optPBE-vdW run on CoSeS (Pmn21), ferromagnetic order (remark: doubtful: it includes the strain energy of another functional's geometry) finished: formation enthalpy = -0.34 eV/atom
r²SCAN run on ScNa2AsSe2S2 (P2/m) finished: theoretical Eg^dir = 1.846 eV
LDA run on Mn2NiGe (P4/mmm) finished: density of states N(E) averaged over approximately EF ± 0.2 eV = 0.931 states/eV per atom, mean Fermi velocity ⟨vF⟩ = 2.315 10⁵ m/s, near-EF spin polarization = 11.82 %, largest local magnetic moment (spin contribution) = 1.731 Bohr magnetons, magnetocrystalline anisotropy energy E_MCA (positive favors an easy axis) = 0.028 meV atom⁻¹, K_MCA (> 0 for an easy axis) = 0.408 MJ/m³
r²SCAN-L run on ReSnS4 (C2/m), external pressure of 4 GPa finished: density of states N(E) averaged over approximately EF ± 0.2 eV = 0.521 states/eV per atom, near-EF spin polarization = 12.87 %, largest local magnetic moment (spin contribution) = 0.576 Bohr magnetons
r²SCAN run on Ti6Ga2S (Fm-3m) (remark: doubtful: the gap is so narrow that the bands may be crossed or inverted) finished: theoretical Eg^dir = 0.188 eV
HSE06 run on LaSc2O4 (Cmcm) finished: formation enthalpy = -3.44 eV/atom
r²SCAN-L run on Mo11W (Immm), [001], [010] shear strain component = +5.4% finished: density of states N(E) averaged over approximately EF ± 0.4 eV = 0.640 states/eV per atom
r²SCAN run on RuZn7 (Fm-3m) finished: ρ = 8.413 g/cc, avg. NN distance rNN = 2.691 Å, length of lattice vector a = 7.612 Å, average Zn-site bond length (12 nearest neighbors) = 2.691 Å
MACE-MPA-0 (machine-learned potential) run on V2Ti2C3 (R3m), external pressure of 6 GPa finished: volume per atom = 10.4 Å3/atom
PBEsol run on Ta3W3Cr2 (Immm) finished: formation enthalpy = 0.00 eV/atom
rSCAN run on AlGaBP3 (Imm2) (remark: doubtful: it includes the strain energy of another functional's geometry) finished: formation enthalpy = -0.37 eV/atom
HSE06 run on Ni3Sr2 (P-3m1) finished: C33 = 49.32 GPa, C44 = 4.97 GPa, isotropic Poisson ratio (VRH) = 0.302
r²SCAN run on ordered Sr0.5Ca1.5IrAgN (Pmna) finished: theoretical electronic band gap = 0.00 eV
HSE06 run on Zn2HfSiO6 (R3) finished: theoretical electronic band gap = 5.35 eV
PBEsol run on NbHf3CN3 (Amm2), (001) plane strained biaxially by -1.5% finished: theoretical electronic band gap = 0.00 eV
PBEsol run on Co2Ag2Cu3 (R3m), at 3 GPa finished: largest local magnetic moment (spin contribution) = 1.643 Bohr magnetons
vdW-DF-C09 run on Ta2BaO6 (C2/m) finished: volume per atom = 15.4 Å3/atom
r²SCAN run on Zn3Ta2Hf (P4/mmm) finished: volume per atom = 16.4 Å3/atom
PBEsol run on cristobalite-type GeO2 (P41212), [100], [001] shear strain component = +2.4% finished: electron effective mass m* = 0.45 mₑ
PBEsol run on GaAu3 (Immm) finished: theoretical electronic band gap = 0.00 eV
PET-OMat-S (machine-learned potential) run on Fe4IrMnSi2 (P-4m2) (remark: without LO-TO splitting) finished: highest phonon wavenumber at q = 0 (without LO–TO splitting) = 341 1/cm
PBEsol run on NbCuO3 (C2/m) finished: volume per atom = 13.8 Å3/atom; vs measured: volume 13.54 Å³/atom (diffraction)
HSE06 run on MnCo3Pd (Imm2) (remark: doubtful: the cell isn't fully relaxed) finished: density of states N(E) averaged over approximately EF ± 0.2 eV = 0.287 states/eV per atom, near-EF spin polarization = -27.39 %, largest local magnetic moment (spin contribution) = 3.909 Bohr magnetons
LDA run on 6H-Ta2Ba4O9 (P63/m), external pressure of 4 GPa (remark: doubtful) finished: hole effective mass (harmonic mean over directions) = 2.540 mₑ